First-principles data

formula	symmetry	functional	V/N [Å^3/atom]	expt.
CuAl2-type Ta2Ni	-	EAM (force field)	15.4	volume 15.69 Å³/atom (diffraction)
SiWO5	Pm	DFT (PBEsol)	13.5	-
L12 ScPt3	Pm-3m	DFT (PBEsol)	15.4	volume 15.45 Å³/atom (diffraction)
ordered AlP0.2As0.8	R3m	DFT (PBE)	23.0	-